Calculated properties

Crystal; Symmetry; Case; Functional; Remark; Result; lab value
2H-tungsten telluride; P63/mmc; -; rev-vdW-DF2; -; "theoretical density 9.544 g/cc; average distance from each atom to its closest neighbor 2.737 Å; a-axis length 3.536 Å; lattice constant c 14.11 Å; mean distance d_avg of the 6 nearest atoms from the W site 2.737 Å"; WTe2 (Pmn21): density 9.43 g/cm³
As3 B2 In1; P-6m2; at 4 GPa; PBEsol+D3; -; electronic density of states near the Fermi level (within about 0.4 eV) 0.288 states/eV per atom; -
Ag2 Mn1 Sn1; Fm-3m; -; GGA-PBE; -; lowest zone-center optical phonon frequency (negative if imaginary) 95.09 cm⁻¹; -
Y2In3AlN6; Amm2; -; r²SCAN; -; cell volume per atom 12.8 Å3/atom; -
PdPtSe2; P-3m1; -; MACE-MPA-0 (machine-learned potential); -; cell volume per atom 19.4 Å3/atom; -
Sr2MnFeO6; P4/mmm; +1.5% biaxial strain in the (001) plane; GGA-PBEsol; -; magnetic moment per atom 0.66 μ_B/atom; -
AlTaO4 (aluminium tantalate); Cmmm; -; GGA-PBE; -; "Hill-averaged shear modulus GH 120.1 GPa; modulus of elasticity (Hill average) 302.8 GPa"; -
Au1 In1 Te2; R-3m; -; SevenNet-l3i5 (machine-learned potential); -; formation energy -0.15 eV per atom; -
O6 Ru1 Sr2 Zr1; P4/mmm; -1.5% uniaxial strain along [001]; GGA-PBEsol; -; cell volume per atom 12.8 Å3/atom; -
nitratine (NaNO3); R-3c; +1.5% biaxial strain in the (11-20) plane; GGA-PBE; doubtful: the differences between the cells may be largely numerical noise or rounding; electron effective mass m* 2.38 m0; -
rutile GeO2; P42/mnm; -1.2% uniaxial strain along [001]; GGA-PBEsol; -; static dielectric constant ε0 14.0; unstrained GeO2 (P42/mnm): static permittivity 14.5 (single crystal, in the basal plane, infrared reflectance)
HfTi3Si4; Pm; -1% biaxial strain in the (001) plane; r²SCAN; -; cell volume per atom 15.2 Å3/atom; -
Bi1 Mg1 Na1; P4/nmm; -; PET-MAD-S 1.6 (machine-learned potential); -; "C44 17.42 GPa; Poisson's ratio from the Hill-averaged bulk and shear moduli 0.228; polycrystalline P-wave velocity 3.239 km/s; transverse sound velocity vt of the polycrystalline aggregate 1.923 km/s; Debye temperature ΘD from the average sound velocity 206.6 K"; -
Cl6 K1 Li1 W1; F-43m; -; SevenNet-0 (machine-learned potential); without LO-TO splitting; ω_max(Γ) 325 cm⁻¹; -
Mg4IBr7; Cm; -; r²SCAN; -; formation energy -1.72 eV per atom; -
ordered Mg0.5Zn0.5O; R-3m; -; rigid-ion Morse (force field); -; "Hill-averaged shear modulus GH 106.8 GPa; modulus of elasticity (Hill average) 267.1 GPa; energy per atom referenced to the Pmn21 structure -95.07 meV per atom"; -
NiAs-type MoN; P63/mmc; -; WC; -; "electronic density of states near the Fermi level (within about 0.2 eV) 0.454 states/eV per atom; Fermi-surface average of vF 7.094 10⁵ m/s"; -
Fe2 P1 Sb1 Se6; -; 2D slab; r²SCAN+rVV10; doubtful; ionisation energy 4.55 eV; -
Fe2 Pt3; I4/mmm; on the lattice of Fe2Ni3; WC; doubtful; spin polarisation in the vicinity of the Fermi level 18.43 %; -
Al2 As3 Ga4 P3; P3m1; -; PET-OMat-S+D3(BJ) (machine-learned potential); -; "Hill-averaged shear modulus GH 42.68 GPa; modulus of elasticity (Hill average) 107.5 GPa; C11 136.0 GPa; C12 51.04 GPa; C13 33.52 GPa; C33 162.0 GPa"; -
CuAu-ordered GaAlN2; P-4m2; -2% uniaxial strain along [001]; revPBE+D3(BJ); -; "strain energy Es 2.177 meV per atom; axial stress under uniaxial loading (tensile positive) -3.110 GPa"; -
Co1 La1 Pt1 Si2; I-4m2; on the lattice of LaCoCuSi2; GGA-PBE; -; magnetic moment per atom 0.21 μ_B/atom; -
ordered Mg0.5Cd0.5Te; P4/mmm; -1.5% uniaxial strain along [001]; GGA-PBEsol; without LO-TO splitting; ω_max(Γ) 194 cm⁻¹; -
Al1 Ga1 In2 O6; Cm; +0.75% biaxial strain in the (001) plane; GGA-PBEsol; -; electron effective mass m* 0.24 m0; -